First-principles data

## titanium niobium aluminum carbide Ti5NbAl2C4 [No. 156], neutral carbon vacancy (site 4 of 4), supercell of 48 atoms
HSE06 hybrid DFT results
density of states N(E) averaged over approximately E_F ± 0.4 eV: 0.272 states/eV per atom

## tolovkite (IrSSb) [No. 198], (0 0 1) surface plane, 6.0 Å thin film
HSE06 hybrid DFT results
computed E_gap: 1.00 eV

## CaClFeO2 [No. 12], (1 0 0) surface plane, 18.7 Å thin film
SevenNet-0 (machine-learned potential) results
remark: not the ground state
surface energy σ: 0.70 J/m²

## ScIn [P4/mmm], neutral Sc vacancy, 32-atom cell
DFT (PBEsol) results
density of states N(E) averaged over approximately E_F ± 0.4 eV: 0.843 states/eV per atom

## intermetallic CaNi8 [No. 139], neutral nickel vacancy (next to 1 Ca and 11 Ni), supercell of 27 atoms
HSE03 results
total spin magnetic moment of the cell: 17.24 μ_B
maximum local spin moment: 0.966 μ_B

## ordered In0.375Ga0.625Se0.5S0.5 [No. 6]
r²SCAN+D3(BJ) results
computed E_gap: 1.36 eV

## PbSiO3 [Pm-3m]
HSE06 hybrid DFT results
average volume per atom: 10.1 Å³ per atom
observed: PbSiO3 (P2/c): volume = 14.93 Å³/atom (diffraction)

## intermetallic Ag2InGa2Sn3 [No. 21]
SevenNet-l3i5 (machine-learned potential) results
remark: doubtful: it relaxed to a cell whose proportions differ from the given one's by over 8%
E_form: 0.06 eV/atom

## As3O12SbSc4 [No. 160]
HSE06 hybrid DFT results
remark: doubtful
direction-averaged hole mass m_h (harmonic mean): 2.869 mₑ

## Y2Rh2Au [P4/mbm], (100) surface, 7.1 Å film
HSE06 hybrid DFT results
density of states N(E) averaged over approximately E_F ± 0.2 eV: 0.348 states/eV per atom

## calcium magnesium cadmium telluride CaMg2CdTe4 [No. 139]
DFT-LDA results
elastic constant C44: 25.20 GPa
maximum zone-centre phonon frequency ω_max of the modelled cell: 216.3 cm^-1
Hill-averaged Poisson ratio: 0.267
v_L (polycrystal): 4.158 km s⁻¹
polycrystalline shear wave velocity: 2.346 km s⁻¹
Debye temperature derived from elastic moduli: 259.2 K

## F4IrO2Rb2 [No. 12], sulfur-on-oxygen substitution, 1 out of 8
r²SCAN0 results
computed energy separation between the highest filled and lowest empty states: 2.961 eV
total spin magnetic moment of the cell: 4 μ_B
maximum local spin moment: 0.752 μ_B

## RbK2Bi [Fm-3m], neutral Rb-on-K antisite, 32-atom cell, from the pure elements
SevenNet-l3i5 (machine-learned potential) results
defect formation enthalpy ΔH_f: 0.13 eV

## tantalum dihydride (TaH2) [No. 225], (1 1 1) surface plane, 10.4 Å thin film
DFT (PBEsol) results
electron work function: 4.23 eV

## Ni5Si [Cmmm], (010) surface, 5.1 Å film
DFT (PBEsol) results
density of states N(E) averaged over approximately E_F ± 0.2 eV: 1.069 states/eV per atom
spin polarization near the Fermi level: -37.39 %
maximum local spin moment: 0.367 μ_B

## Zr5RuCo4 [P4/mmm]
DFT (PBEsol) results
magnetization M: 0.00 μ_B/atom

## Zr2Ta2Rh [I4/mmm], (101) surface, 6.5 Å film
DFT (PBEsol) results
electron work function: 3.16 eV

## rubidium niobium iodide Rb2NbI6 [No. 225]
PET-OMAD-S (machine-learned potential) results
average volume per atom: 39.2 Å³ per atom

## magnesium nickel phosphide MgNi4P2 [No. 136], neutral phosphorus antisite on the nickel site, supercell of 28 atoms
HISS results
density of states N(E) averaged over approximately E_F ± 0.4 eV: 0.324 states/eV per atom

## intermetallic YbZnPb [No. 186], (10-10) surface plane, 16.3 Å thin film
r2SCAN meta-GGA results
average nearest-neighbour interatomic distance: 2.907 angstrom
vertical distance between the film's topmost and bottommost nuclei: 15.40 angstrom
minimum interatomic distance: 2.792 angstrom

## cesium manganese chloride Cs2MnCl6 [No. 225], neutral interstitial manganese, supercell of 36 atoms
r²SCAN+rVV10 results
total spin magnetic moment of the cell: 19 μ_B
maximum local spin moment: 4.168 μ_B

## CuMoO4-III [P-1], Ge substituting for O (next to 2 Cu and 1 Mo), 1 in 16
LDA+U results
remark: not the ground state
density of states N(E) averaged over approximately E_F ± 0.4 eV: 0.123 states/eV per atom
total spin magnetic moment of the cell: 0.002 μ_B
maximum local spin moment: 0.008 μ_B

## palladium nickel germanide Pd2NiGe4 [No. 166], (11-20) surface plane, 9.6 Å thin film
r²SCAN+rVV10 results
density of states N(E) averaged over approximately E_F ± 0.2 eV: 0.444 states/eV per atom

## calcium palladium platinum germanide CaPdPtGe2 [No. 129], (1 0 0) surface plane, 4.3 Å thin film
HSE06 hybrid DFT results
electron work function: 3.84 eV

## WCr7 [R-3m], neutral H interstitial, 32-atom cell
r2SCAN meta-GGA results
remark: doubtful
maximum host-atom displacement: 0.077 angstrom

## tetragonal yttrium disilicide, potassium-on-yttrium substitution, x_K = 25%
DFT-LDA results
density of states N(E) averaged over approximately E_F ± 0.4 eV: 0.367 states/eV per atom

## hafnium tantalum vanadium carbide HfTaVC2 [No. 160], (11-20) surface plane, 9.3 Å thin film
HSE03 results
electron work function: 3.25 eV

## Hf2Ti3N4 [P-3m1], Mn substituting for Ti (3-fold site), 1 in 12
r2SCAN meta-GGA results
lattice parameter along the a axis: 3.096 angstrom
c: 12.40 angstrom
avg. dopant–NN distance (3 neighbors): 2.183 angstrom
change in average atomic volume: -0.246 %

## GeBi2Te4 [R-3m], Pd substituting for Ge, 1 in 4
HSE06 hybrid DFT results
computed energy separation between the highest filled and lowest empty states: 0.398 eV
total spin magnetic moment of the cell: 2 μ_B
maximum local spin moment: 0.700 μ_B

## TiSiO4 [F-43m], neutral Ti-on-Si antisite, 24-atom cell
B3LYP results
computed maximum bandgap in the neighbourhood of the Fermi energy: 5.888 eV
computed energy separation between the highest filled and lowest empty states: 5.888 eV

## intermetallic Lu2Au2In [No. 127], (1 0 0) surface plane, 3.9 Å thin film
r²SCAN+SOC results
surface energy σ: 1.33 J/m²

## Sr2Cu2Zn [C2/m], Au substituting for Cu, 1 in 14
AM05 results
remark: doubtful: it includes the strain energy of another functional's geometry
substitution energy: -1.35 eV